Computed values

At the HSE level, cubic anhydrous ammonia in P2$_1$3 shows a calculated E$_{gap}$ of 6.25 eV.
At the r²SCAN level, rhombohedral thorium(IV) nitride in R$\bar{3}$m shows a calculated E$_{gap}$ of 1.78 eV. Experimentally, it has a band gap of 1.7 eV.
At the r²SCAN level, tetragonal LiY$_2$AlO in P4/mmm shows a calculated E$_{gap}$ of 0.00 eV.
At the HSE level, monoclinic CuGaOS in P2$_1$/c shows a calculated E$_{gap}$ of 1.34 eV.
According to HSE, Ra2CuTeO6 in I4/mmm has a calculated E$_{gap}$ of 2.71 eV.
At the HSE level, orthorhombic calcium sodium phosphate in Cmcm shows a calculated E$_{gap}$ of 6.66 eV.
At the r2SCAN+U level, tetragonal CrGeSbO$_6$ in P4$_2$nm shows a calculated E$_{gap}$ of 2.46 eV.
According to HSE, perovskite Mn$_2$FeSbO$_6$ has a calculated E$_{gap}$ of 2.11 eV.